Computed values

formula	symmetry	system	theory	remark	highest phonon wavenumber at q = 0 (without LO–TO splitting) [cm^-1]	experimental value
TaHfRu6	P4/mmm	-	DFT-PBEsol	without LO-TO splitting	209	-
WFe3Si2	P4/mmm	-	DFT-r2SCAN	without LO-TO splitting	471	-
Na4Be4AsP3	I4mm	-	DFT-PBEsol	without LO-TO splitting	580	-
Ga3As2Sb	P31m	-	DFT-r2SCAN	without LO-TO splitting	268	-
Y3RhAl3Ge2	P-62m	-	PET-OMat-S (machine-learned potential)	without LO-TO splitting	323	-
CoAg2Cu	P4/mmm	-	optPBE-vdW	without LO-TO splitting	201	-
Rb2AuCl	P4/mmm	-	BEEF-vdW	without LO-TO splitting	105	-
Cd4MgS4Se	R3m	(11-20) in-plane biaxial strain of +2.4%	DFT-PBEsol	without LO-TO splitting	346	-
Ga2SeSTe	Cc	-	SevenNet-l3i5 (machine-learned potential)	without LO-TO splitting	325	-
ZrWGe2Si2	P4mm	-	PET-OMAD-S (machine-learned potential)	without LO-TO splitting	348	-
TaCoPtZn	I-4m2	-	DFT-PBEsol	without LO-TO splitting	220	-
Ba2IrAuN	P4/mmm	-	DFT-PBEsol	without LO-TO splitting	838	-
AlSiS3	P-31m	-	HSE06+D3	without LO-TO splitting	634	-
silicon tetrafluoride (SiF4)	I-43m	-	DFT (LDA)	without LO-TO splitting	971	-
TaPb2CGe2	I-4m2	-	DFT-PBEsol	without LO-TO splitting	515	-
ScPdNi4	F-43m	-	DFT-HSE06	without LO-TO splitting	362	-
FrLiS	Cmcm	-	PET-MAD-S 1.6+D3(BJ) (machine-learned potential)	without LO-TO splitting	689	-
NiPSe	Pmn21	-	DFT-r2SCAN	without LO-TO splitting	364	-
YVS4	P-1	-	r2SCAN+D3(BJ)	without LO-TO splitting	537	-
Hg3Te2I2	I213	-	DFT-PBEsol	without LO-TO splitting	173	-
MgIn2SiN4	I-42m	-	DFT-r2SCAN	without LO-TO splitting	776	-
Cu6MgAl	Fm-3m	-	EAM (force field)	without LO-TO splitting	385	-
LiCaCoH6	F-43m	-	DFT-PBEsol	without LO-TO splitting	1885	-
hexagonal indium nitride	-	-1.6% [11-20] uniaxial strain	AM05	doubtful: the result may have an error that comes from the set-up or the analysis; without LO-TO splitting	560	InN (F-43m): highest zone-centre phonon = 457 cm⁻¹ (film, Raman scattering)
Ba4SeTe3	Pmmm	(001) in-plane biaxial strain of -1.6%	DFT-r2SCAN	without LO-TO splitting	123	-
K3Na6As2P	Immm	-	HSE03	without LO-TO splitting	206	-
Pb2Si3C3	Pm	-	DFT-r2SCAN	without LO-TO splitting	936	-
3R-molybdenum diselenide	R3m	-	r2SCAN+rVV10	without LO-TO splitting	352	MoSe2 (monolayer, P63/mmc): highest zone-centre phonon = 355.1 cm⁻¹ (monolayer, 4 K, near-resonant Raman)
Sn3S5Te	P3m1	-	rVV10	without LO-TO splitting	314	-
Al7NP6	I-4m2	lattice parameters set to Ga7NP6 values	DFT-r2SCAN	without LO-TO splitting	544	-
fluorine (F)	I4/m	under 0.5 GPa	PET-OMat-S+D3(BJ) (machine-learned potential)	without LO-TO splitting	973	-
SrRhGa	P4/nmm	(001) in-plane biaxial strain of -0.75%	MACE-MPA-0 (machine-learned potential)	without LO-TO splitting	211	-